Simulation summary

Crystal	Space group	System	Theory	Result	expt.
TiHfAu	P-3m1	-	r2SCAN meta-GGA	density 12.93 g cm⁻³; average nearest-neighbor distance 2.789 Å; lattice parameter a 4.701 Å; lattice parameter c 5.680 Å; ⟨d_NN⟩ (Hf site, 14-fold coordination) 3.043 Å	-
wurtzite-derived Mg2PN3	-	+2% biaxial strain in the (100) plane, other dimensions held	DD-RSH-CAM	calculated band gap E_g 5.69 eV	unstrained Mg2PN3 (Cmc21): band gap = 5.3 eV (powder, N K-edge X-ray emission and absorption spectroscopy)
Sn3GeO8	P-4m2	at 2.5 GPa	HSE06 hybrid DFT	calculated minimum direct energy gap 3.646 eV	-
SrCaCdS3	C2/c	-	M08-HX	calculated band gap E_g 5.60 eV	-